r2SCAN+SOC predicts that V4GaSnC2 (space group P-6m2, hexagonal) has a density of states within about 0.2 eV of the Fermi level of 0.608 states/eV per atom.
When BiSeI (Pnma) is measured, the volume is 32.34 Å³/atom (293 K, diffraction). rVV10 gives bismuth selenoiodide (space group C2/m, monoclinic) a volume of 34.3 Å³ per atom.
rSCAN gives HfAgGa2 (space group P4/mmm, tetragonal) a formation energy of -0.33 eV per atom.
mTASK predicts that InGeS3 (space group P-31m, trigonal) has a calculated band gap of 1.84 eV.
DFT (PBEsol) gives RbBeP (space group P-6m2, hexagonal) (remark: doubtful) a mean electronic relative permittivity of 6.673, a mean lattice thermal conductivity at 300 K of 13.14 W/(m K), a lattice thermal conductivity across the c axis at 300 K of 17.21 W/(m K), a lattice thermal conductivity along the c axis at 300 K of 4.994 W/(m K), a mean lattice thermal conductivity at 300 K with a single isotope of each element of 13.18 W/(m K) and a long-wavelength refractive index (mean over directions) of 2.583.
SevenNet-0+D3(BJ) (machine-learned potential) gives MgZn3Si2O8 (space group Cm) a highest zone-centre vibration of the computed cell of 815.5 cm⁻¹.
HSE06 hybrid DFT predicts that MgHfZnGa (space group Pmmm, orthorhombic) has a transverse speed of sound in a polycrystal of 2.821 km/s and an elastic Debye temperature of 357.1 K.
DFT-LDA gives BeHgZn2S4 (space group R3m, rhombohedral) (remark: doubtful: it includes the strain energy of another functional's geometry) a formation energy of -0.72 eV per atom.
DFT-LDA predicts that MgCd5Se6 (space group C222) has a calculated band gap of 0.61 eV.
r2SCAN+rVV10 gives HfRhNiCu (space group Pmmm, orthorhombic) (biaxially strained by -1.6% in the (001) plane) a volume of 13.4 Å³ per atom.
r2SCAN+rVV10 predicts that FeMo5Ge2 (space group P-4m2, tetragonal) (remark: doubtful: it includes the strain energy of another functional's geometry) has a formation energy of -0.05 eV per atom.
HSE06@PBE gives stannite silver zinc tin sulfide a calculated smallest direct gap of 1.196 eV.
DFT-LDA gives ordered YTe0.5Se1.5 (space group P-4m2, tetragonal) a formation energy of -1.56 eV per atom.
GW (G0W0@r2SCAN) predicts that MgS2 (space group Pa-3, cubic) (biaxially strained by -1% in the (001) plane) has a calculated smallest direct gap of 4.417 eV.
HSE06 hybrid DFT predicts that LaRhC2 (space group Amm2, orthorhombic) has a density of states within about 0.4 eV of the Fermi level of 0.083 states/eV per atom.
HSE06 hybrid DFT predicts that NiZnTe (space group F-43m, cubic) has a volume of 17.6 Å³ per atom.